Calculated properties

Formula, Symmetry, Theory, Result, observed
CaAg4F6, P1, HSE06, theoretical E_g (direct) 2.57 eV; theoretical E_g (with SOC) 2.36 eV, -
SnCN2, P63/mmc, HSE06, theoretical E_g (direct) 2.20 eV; theoretical E_g (with SOC) 0.39 eV; theoretical smallest direct gap including spin–orbit coupling (SOC) 2.06 eV, -
Rb4GeBr6, R-3c, HSE06, theoretical E_g (direct) 4.46 eV; theoretical E_g (with SOC) 4.36 eV, -
ZnCd2Rb3F9, P-3m1, r2SCAN, theoretical E_g (direct) 4.42 eV, -
C10H14ClN3O2, Cc, HSE06, theoretical E_g (direct) 3.55 eV; theoretical E_g (with SOC) 3.51 eV, -
MgFeV(P2O7)2, P1, HSE06, theoretical E_g (direct) 2.87 eV, -
W8Sn5O22, P63/m, HSE06, theoretical E_g (direct) 2.38 eV; theoretical E_g (with SOC) 2.28 eV, -
Ba3PoO6, P21/c, HSE06, theoretical E_g (direct) 3.47 eV; theoretical E_g (with SOC) 3.32 eV; theoretical smallest direct gap including spin–orbit coupling (SOC) 3.52 eV, -
FrPN2, C2/c, r2SCAN, theoretical E_g (direct) 3.40 eV; theoretical E_g (with SOC) 3.41 eV; theoretical smallest direct gap including spin–orbit coupling (SOC) 3.41 eV, -
Tl2PdBr2Cl2, Cmmm, r²SCAN+rVV10, theoretical E_g (direct) 1.35 eV; theoretical E_g (with SOC) 0.71 eV, -
rhombohedral Ca3SiO5, R3m, HSE06, theoretical E_g (direct) 4.82 eV; theoretical E_g (with SOC) 4.82 eV, -
NbBr2F2, Immm, HSE06, theoretical E_g (direct) 3.01 eV; theoretical E_g (with SOC) 2.85 eV, -
MgAuF5, P-1, HSE06, theoretical E_g (direct) 4.52 eV; theoretical E_g (with SOC) 4.46 eV; theoretical smallest direct gap including spin–orbit coupling (SOC) 4.53 eV, -
Bi2SnFr2, Ibam, r²SCAN+rVV10, theoretical E_g (direct) 0.72 eV; theoretical E_g (with SOC) 0.21 eV; theoretical smallest direct gap including spin–orbit coupling (SOC) 0.23 eV, -
AlBiO3, C2/c, HSE06, theoretical E_g (direct) 3.48 eV; theoretical E_g (with SOC) 3.03 eV; theoretical smallest direct gap including spin–orbit coupling (SOC) 3.07 eV, -
Gd2RbF7, Cmmm, r2SCAN, theoretical E_g (direct) 6.41 eV, -
EuB2H6, C2/m, HSE06, theoretical E_g (direct) 2.89 eV, -
UScS3, Cmcm, HSE06, theoretical E_g (direct) 0.17 eV, -
C35H38O5, P1, HSE06, theoretical E_g (direct) 5.03 eV; theoretical E_g (with SOC) 5.01 eV, -
AuGdTe2, P-421m, HSE06, theoretical E_g (direct) 0.87 eV; theoretical E_g (with SOC) 0.71 eV, -
Rb2SrNpTe4, P2/m, HSE06, theoretical E_g (direct) 1.39 eV, -
pyrite-type OsS2, Pa-3, GW (G0W0 from HSE06), theoretical E_g (direct) 1.11 eV; Z factor at the valence band edge 0.78; renormalisation factor Z at the conduction-band minimum 0.81; theoretical E_g (with SOC) 0.65 eV; theoretical smallest direct gap including spin–orbit coupling (SOC) 0.89 eV, "optical gap 2.0 eV (pyrite, polycrystal)"
RaAl2Si2O8, P-3, HSE06, theoretical E_g (direct) 6.46 eV; theoretical E_g (with SOC) 6.43 eV; theoretical smallest direct gap including spin–orbit coupling (SOC) 6.45 eV, -
CrFeMnO4, P4122, HSE06, theoretical E_g (direct) 2.68 eV, -
PaY3Tl3S8, R-3m, HSE06, theoretical E_g (direct) 1.95 eV, -
HgLi2SiTe4, I-42m, r²SCAN+rVV10, theoretical E_g (direct) 1.18 eV; theoretical E_g (with SOC) 0.94 eV, -
Mn3Co3Cu2O16, Cm, HSE06, theoretical E_g (direct) 1.45 eV, -
K2CuMgBr5, Cmc21, HSE06, theoretical E_g (direct) 3.48 eV; theoretical E_g (with SOC) 3.46 eV, -
MnLaN2, Pmmn, r2SCAN, theoretical E_g (direct) 0.70 eV, -
SrPbO2, P21/m, HSE06, theoretical E_g (direct) 3.43 eV; theoretical E_g (with SOC) 3.13 eV; theoretical smallest direct gap including spin–orbit coupling (SOC) 3.38 eV, -
FeCaOSe, Pnma, HSE06, theoretical E_g (direct) 3.10 eV, "FeCaOSe (polar orthorhombic layered polymorph (Cmc21)): band gap 2.11 eV (powder, diffuse reflectance UV-visible spectroscopy)"
Rb2AgBrCl3, Amm2, r²SCAN+rVV10, theoretical E_g (direct) 0.67 eV, -